Calculated properties

Formula	Symmetry	Case	Method	Result	experiment
C1 Ge1 Si2	Pmm2, No. 25	-	HSE	volume 15 Å³ per atom	-
Hf3 Mg1 N4	Pm3̄m, No. 221	-	GGA-PBEsol	lowest optical phonon at the zone centre (negative if imaginary) 140.0 cm⁻¹; electron-phonon coupling constant λ 0.443; electrons' mean free path at 300 K 9.756 nm	-
zincblende MgSe	-	ε_biax = +1.6% in the (001) plane	r²SCAN	volume 26 Å³ per atom	-
Sc3HfAl2Rh6	Immm	-	BLYP	density of states within about 0.4 eV of the Fermi level 0.420 states/eV per atom	-
N1 P1 V2	P6₃/mmc, No. 194	-	GGA-PBEsol	elastic constant C33 404.4 GPa; elastic constant C44 167.2 GPa; Poisson's ratio (Hill average) 0.279; longitudinal speed of sound in a polycrystal 8.539 km/s; transverse speed of sound in a polycrystal 4.730 km/s; elastic Debye temperature 712.9 K	-
Al3 Ru1 Ti2	P3m1, No. 156	-	r²SCAN	density 4.848 g/cm³; mean distance to the nearest neighbour 2.678 Å; lattice constant a 2.893 Å; lattice constant c 13.12 Å; mean distance from the Ru site to its 12 nearest neighbours 2.722 Å	-
1T-NbTe₂	-	under uniaxial strain of +1.5% in the [112̄0] direction	r2SCAN+D3(BJ)	lattice constant a 3.693 Å; lattice constant c 6.821 Å; density 7.110 g/cm³; mean distance to the nearest neighbour 2.794 Å; shortest distance from Nb to its first shell of neighbours 2.794 Å; longest distance from Nb to its first shell of neighbours 2.803 Å	NbTe2 (P-3m1): a = 3.66 Å (nanostructure); unstrained NbTe2 (hexagonal): density 7.6 g/cm³ (298 K)
Cd2 Mg1 Se1 Te2	Imm2, No. 44	-	LDA	lowest optical phonon at the zone centre (negative if imaginary) 35.57 cm⁻¹	-
Pb3CdSTe3	R3m	-	GGA-PBEsol	elastic constant C13 40.25 GPa; elastic constant C33 68.90 GPa; elastic constant C44 25.37 GPa; Poisson's ratio (Hill average) 0.323; longitudinal speed of sound in a polycrystal 3.124 km/s; transverse speed of sound in a polycrystal 1.598 km/s	-
Fe5 Hf1	F4̄3m, No. 216	pressure: 2.5 GPa	r²SCAN	density of states within about 0.2 eV of the Fermi level 0.368 states/eV per atom; spin polarisation near the Fermi level -29.55 %; largest spin moment on one atom 3.029 μB	-
Mo3 V1	Fm3̄m, No. 225	-	HSE	density of states within about 0.2 eV of the Fermi level 0.414 states/eV per atom; mean Fermi velocity 8.236 10⁵ m/s	-
Nd2 O9 W2	P1̄, No. 2	-	GGA-PBEsol	volume 13 Å³ per atom	Nd2 O9 W2 (P21/c): volume 12.76 Å³/atom (290 K, diffraction)